Formula & Symmetry & Case & Method & Remark & Result & experiment \\
\hline
hafnium nitride chloride & R-3m, no. 166 & - & evGW0 from r2SCAN & - & lowest direct quasiparticle bandgap at the evGW₀ level 4.03 eV & smallest direct gap 4.0 eV (powder, optical spectroscopy) \\
scandium tellurate (03-32) & P321, no. 150 & - & r2SCAN+rVV10 & about 0.4 eV more on a face of like energy & EA (semi-local DFT) 3.84 eV; depth of the valence band maximum below the vacuum level in semilocal DFT 7.57 eV & - \\
Cd3PCl3 & P-3m1, no. 164 & - & r2SCAN+rVV10 & - & average volume per atom 25.6 Å³ per atom & volume 25.71 Å³/atom (diffraction) \\
bismuth scandate & R3c, no. 161 & - & r2SCAN & - & average volume per atom 13.8 Å³ per atom & BiScO3 (C2): volume 13.73 Å³/atom (diffraction) \\
SnPdSe2 & Pmn21, no. 31 & - & r2SCAN & - & rigidity modulus 30 GPa; Young's modulus 80 GPa & - \\
GaHoGe & P63/mmc, no. 194 & - & r2SCAN & 4f moments left out & total magnetic moment per atom 0.00 μB/atom & - \\
AlTa3C & Cmcm, no. 63 & Si_i center & r2SCAN & with one C atom pushed out of its site & ΔV on adding one Si atom 21.4 Å3 & - \\
TiSiO4 & F-43m & - & r2SCAN+rVV10 & - & bulk elastic modulus 122 GPa & - \\
Rh2CdGa & P4/mmm & (102) surface & r2SCAN & - & surface formation energy 1.64 J/m2 & - \\
VRb2O3 & Cmce, no. 64 & - & r2SCAN+rVV10 & - & average volume per atom 19.0 Å³ per atom & - \\
Pt5LaGe3 & Cmc21, no. 36 & - & PBEsol & - & ρ_calc 13.58 g/cc; total DOS at the Fermi energy 0.31 per eV per atom & - \\
Sc4AsSe3 & I4/mmm, no. 139 & - & r2SCAN & 100% if the elements aren't told apart & Wulff area fraction of the main facet family 66 % & - \\
ScSnTe3 & P21/m & (001) surface & r2SCAN+rVV10 & - & surface formation energy 0.15 J/m2 & - \\
AlZr3C (001) & Cmcm, no. 63 & - & r2SCAN & - & surface formation energy 1.95 J/m2 & - \\
AuLa4LiO8 & Cmmm, no. 65 & - & r2SCAN & - & total magnetic moment per atom 0.00 μB/atom & - \\
Rh3Ni2Hf3B & P-62m, no. 189 & - & r2SCAN & - & ρ_calc 12.70 g/cc; decomposition energy (negative if stable) 13 meV/atom; cohesive energy 6.48 eV atom⁻¹; total DOS at the Fermi energy 0.30 per eV per atom & - \\
InZn2AgS4 & I-4, no. 82 & - & HSE06 & - & calculated smallest valence-to-conduction band separation at the same k-point 2.10 eV; calculated band gap in the presence of spin-orbit coupling 2.09 eV & Ag0.5In0.5ZnS2 (alloy): optical gap 1.95 eV (solid solution of ZnS and AgInS2) \\
CoRe3 & P63/mmc, no. 194 & - & r2SCAN & - & rigidity modulus 180 GPa; Young's modulus 461 GPa & - \\
NaPt3O6 & Cmmm & - & r2SCAN & the magnetic order is undecided & maximum magnetic moment on an individual atom 0.19 Bohr magnetons; J_s 0.06 T; abs(P(E_F)) 51 %; energy of the lowest non-ferromagnetic order relative to the ferromagnetic state 0.0 meV per magnetic atom & - \\
GeIrTe & Pbca, no. 61 & - & r2SCAN & - & ρ_calc 10.89 g/cc; cohesive energy 4.87 eV atom⁻¹ & - \\
Pd6Ce3Sb5 & Pmmn, no. 59 & - & r2SCAN & - & calculated energy band gap 0.00 eV & - \\
Ag2HgGeS4 & Pc & - & HSE06 & - & formation energy of the most stable exchange antisite pair 0.21 eV & - \\
Hf2Ni3Si & R-3m & - & r2SCAN & - & bulk elastic modulus 193 GPa & - \\
TiCu16Sr7O24 & Cm, no. 8 & - & r2SCAN & - & ρ_calc 5.52 g/cc; decomposition energy (negative if stable) 107 meV/atom; cohesive energy 4.59 eV atom⁻¹ & - \\